Calculated properties

ZnIn₂SiN₄ (Fmm2, orthorhombic) by GGA-PBEsol -> volume 12.7 Å³ per atom
CuCdHgAlSe₄ (I4̄, tetragonal) by HSE06 -> volume 25.2 Å³ per atom
YMn₂B₂ (I4/mmm, tetragonal) by PET-OMat-S (machine-learned potential) -> volume 12.0 Å³ per atom
CaMg₅Cu₂ (Immm, orthorhombic) by GGA-PBEsol -> volume 21.2 Å³ per atom
Zr₆IrTeSe (P6̄2c, hexagonal) by PET-OMat-S (machine-learned potential) -> volume 21.1 Å³ per atom
PtAg3Zn4 (P4/mmm) by r²SCAN -> volume 15.2 Å³ per atom
SrAu₂SiTe₃Se (P1, triclinic) by HSE06 -> volume 31.8 Å³ per atom
W₅Ta₂Mo₂ (Immm, orthorhombic) by GGA-PBEsol -> volume 16.0 Å³ per atom
NbV₂Ru₆Zn₃ (Immm, orthorhombic) by HSE03 -> volume 13.6 Å³ per atom
CrMo2CN2 (P-6m2) by PET-OMat-S (machine-learned potential) -> volume 9.7 Å³ per atom
GaSi₂P (I4̄2d, tetragonal) by LDA -> volume 19.6 Å³ per atom
ZnLuGaSeTe₃ (P1, triclinic) by GAM -> volume 35.4 Å³ per atom
Na2TiF6 (P-31m) by GGA-PBEsol -> volume 13.0 Å³ per atom; vs expt.: Na2TiF6 (P-3m1): volume = 13.93 Å³/atom (diffraction)
Bi₄TeSe₃S₂ (Cm, monoclinic) by PET-MAD-S 1.6+D3(BJ) (machine-learned potential) -> volume 28.6 Å³ per atom
La2C2N4ClF (Pm) by AM05 -> volume 15.1 Å³ per atom
MgY₂Zn₂Cd₂ (C2/m, monoclinic) by GGA-PBEsol -> volume 21.4 Å³ per atom
Yb3AgHg2Ge3 (Amm2) by HSE12 -> volume 22.6 Å³ per atom
SrY₃Pd₄ (Cm, monoclinic) by GGA-PBEsol (remark: doubtful: it relaxed to a cell whose proportions differ from the given one's by over 8%) -> volume 22.5 Å³ per atom
Sr2Ir2Si5Ge (Amm2) by GGA-PBEsol -> volume 18.3 Å³ per atom
Ba₄Al₃InSn₄H₄ (P3m1, trigonal) by GGA-PBEsol -> volume 23.9 Å³ per atom
Zr₃Se (I4̄, tetragonal) by PET-OMat-S (machine-learned potential) -> volume 20.8 Å³ per atom
Ta₂Ge (I4/mcm, tetragonal) by PET-OMat-S (machine-learned potential) -> volume 17.0 Å³ per atom
Hf₂ZrCrN₄ (Pmmm, orthorhombic) by GGA-PBEsol -> volume 10.9 Å³ per atom
Ir₄Ru (I4/m, tetragonal) by PET-OMat-S (machine-learned potential) -> volume 14.3 Å³ per atom
InAl₂GaP₃As (Pm, monoclinic) by GGA-PBEsol -> volume 22.1 Å³ per atom
Hf2Zr5TiC4N4 (C2/m) by r²SCAN -> volume 12.1 Å³ per atom
Ti₅MoSi₄ (P4/m, tetragonal) by PET-OMat-S (machine-learned potential) -> volume 15.1 Å³ per atom
Na₂CaMgBr₆ (R3, rhombohedral) by r²SCAN -> volume 28.9 Å³ per atom
YBi3C6N12 (R3) by HSE06 -> volume 17.5 Å³ per atom
HfNb₃CN₂ (Imm2, orthorhombic) by MACE-MPA-0 (machine-learned potential) -> volume 12.5 Å³ per atom
Sr4HfTi3O11 (Pm) by GGA-PBEsol -> volume 13.0 Å³ per atom
MgV4S8 (F-43m) by r²SCAN -> volume 18.5 Å³ per atom